Simulation summary

Compound  Space group  Functional  Remark  Result  experiment
MoHfSi  P6̄2m, hexagonal  r2SCAN  -  largest atomic moment 0.39 μB; magnetisation 0.14 T; size of the spin polarisation at Fermi level 29 %; lead of parallel spins over the best other order 7 meV per magnetic atom  -
Rh7ReSe36Cl24  P1  r²SCAN+rVV10  the magnetic order is undecided  largest atomic moment 1.12 μB; magnetisation 0.01 T; lead of parallel spins over the best other order 0.0 meV per magnetic atom  -
Ta₂Ni₄O₉  P3̄c1, trigonal  r2SCAN  -  largest atomic moment 1.63 μB; magnetisation 0.00 T; lead of parallel spins over the best other order -13 meV per magnetic atom  -
Zr2Fe3Ge  P63/mmc  r2SCAN  -  largest atomic moment 2.34 μB; magnetisation 0.59 T; size of the spin polarisation at Fermi level 30 %; lead of parallel spins over the best other order 9 meV per magnetic atom  -
6H-strontium manganite  -  r²SCAN+U  -  largest atomic moment 2.51 μB; magnetisation 0.00 T; lead of parallel spins over the best other order -66 meV per magnetic atom  SrMnO3 (cubic perovskite, Pm-3m): ordered moment = 2.6 μB (for Mn)
Co₂K₆O₇  P2₁/c, monoclinic  r²SCAN+U  -  largest atomic moment 2.91 μB; magnetisation 0.00 T; lead of parallel spins over the best other order -157 meV per magnetic atom  -
pyrochlore V₂Lu₂O₇  -  r²SCAN+U  -  largest atomic moment 0.84 μB; magnetisation 0.19 T; lead of parallel spins over the best other order 6 meV per magnetic atom  ordered moment = 0.95 μB (powder, for V, 5 K, SQUID saturation moment per V), net moment = 0.176 μB/atom (at 5 K, by magnetisation measurements, on a polycrystal)
Zr₅As₂Te₄  C2/m, monoclinic  r²SCAN+rVV10  the magnetic order is undecided  largest atomic moment 0.17 μB; magnetisation 0.02 T; size of the spin polarisation at Fermi level 8 %; lead of parallel spins over the best other order 2 meV per magnetic atom  -
CoSc₂Ge₂  C2/m, monoclinic  r2SCAN  -  largest atomic moment 0.98 μB; magnetisation 0.00 T; size of the spin polarisation at Fermi level 0.00 %; lead of parallel spins over the best other order -7 meV per magnetic atom  -
HgCu₂Tm₂  P4/mbm, tetragonal  r2SCAN  4f moments left out  largest atomic moment 0.02 μB; magnetisation 0.02 T; size of the spin polarisation at Fermi level 0.00 %  -
Pt₃Co₇  C2/m, monoclinic  r²SCAN+rVV10  -  largest atomic moment 2.14 μB; magnetisation 1.42 T; size of the spin polarisation at Fermi level 66 %; lead of parallel spins over the best other order 76 meV per magnetic atom  -
Mn2Fe3Ga3  Cm  r2SCAN  -  largest atomic moment 3.53 μB; magnetisation 0.00 T; size of the spin polarisation at Fermi level 0.00 %; lead of parallel spins over the best other order -19 meV per magnetic atom  -
V4Pd5  Immm  r2SCAN  -  largest atomic moment 1.93 μB; magnetisation 0.00 T; size of the spin polarisation at Fermi level 0.00 %; lead of parallel spins over the best other order -117 meV per magnetic atom  -
SrCoOSe  P63mc  r²SCAN+rVV10  -  largest atomic moment 2.16 μB; magnetisation 0.00 T; lead of parallel spins over the best other order -30 meV per magnetic atom  -
RuTi₂Pb₂₇O₃₃  P1, triclinic  r²SCAN+rVV10  the magnetic order is undecided  largest atomic moment 0.96 μB; magnetisation 0.02 T; lead of parallel spins over the best other order -1 meV per magnetic atom  -
Mo₅Fe₅Sr₉NaO₃₀  C2, monoclinic  r²SCAN+U  -  largest atomic moment 3.93 μB; magnetisation 0.21 T; lead of parallel spins over the best other order -90 meV per magnetic atom  -